ZrTeHI (R3m), sheet, 2 layers by r²SCAN+D3(BJ) (remark: doubtful) -> EA 2.7 eV
BiF3 (P-3c1), (0001) surface, 10.7 Å film by HISS -> EA 2.9 eV
Cs2PbZn2S4(010) slab (#12), 4.0 Å film by r2SCAN -> EA 2.0 eV
LuInO3(001) slab (#62), 10.8 Å film by vdW-DF2 -> EA 4.7 eV
Mo2SSe2Te, neutral vacant selenium site (site 1 of 2) in a sheet, 36-atom cell by mBEEF (remark: doubtful) -> EA 4.1 eV
SnGe4Te5 (Cm), (010) surface, 8.4 Å film by r²SCAN+rVV10 -> EA 4.0 eV
Bi2S3(0001) slab (#167), 6.2 Å film by PBEsol -> EA 3.8 eV
AuAlClBr3 (#1), free-standing 2D crystal, 2 layers by r²SCAN+D4 (remark: doubtful) -> EA 4.0 eV
PbCdOCl2 (P21/c), (010) surface, 12.1 Å film by TASK -> EA 2.6 eV
Na5BrI4(100) slab (#139), 9.0 Å film by r2SCAN -> EA 2.0 eV
NaAgC2(110) slab (#123), 15.8 Å film by r2SCAN -> EA 3.8 eV
Na2UI6 (R-3), sheet, 2 layers by r²SCAN+D3(BJ) -> EA 5.2 eV
CaPtAs (Pmc21), (110) surface, 7.8 Å film by vdW-DF2 -> EA 3.4 eV
MnCoO4(110) slab (#74), 8.0 Å film by r²SCAN+rVV10 (remark: doubtful: the run may have ended in a false, metastable or unconverged electronic or spin state) -> EA 6.5 eV
CuCd2InSe4(010) slab (#8), 10.5 Å film by vdW-DF2 -> EA 4.9 eV
Cs2PoI6 (Fm-3m), (111) surface, 20.3 Å film by r2SCAN -> EA 4.1 eV
anticotunnite Cs2S(001) slab, 15.4 Å film by HSE03 -> EA 1.0 eV
CdZn4Te5(100) slab (#82), 9.7 Å film by WC -> EA 3.9 eV
alpha-SnSe, free-standing 2D crystal, 1 layer by LDA -> EA 3.7 eV [observed: SnSe (orthorhombic (GeS-type, Pnma)): electron affinity = 4.03 eV ((100) face, photoemission plus optical absorption)]
SnHgS2(001) slab (#2), 9.2 Å film by PBEsol -> EA 5.7 eV
W5S7Se3, free-standing 2D crystal by r2SCAN (remark: doubtful) -> EA 3.8 eV
In2AlN3(100) slab (#119), 6.7 Å film by PBEsol -> EA 4.6 eV
SrNiF4, (010) surface slab, about 7 Å thick (on the ordered crystal's own axes) by HSE12s (remark: not the ground state) -> EA 1.6 eV
tetragonal KBH4(001) slab, 6.5 Å film by HISS -> EA 0.6 eV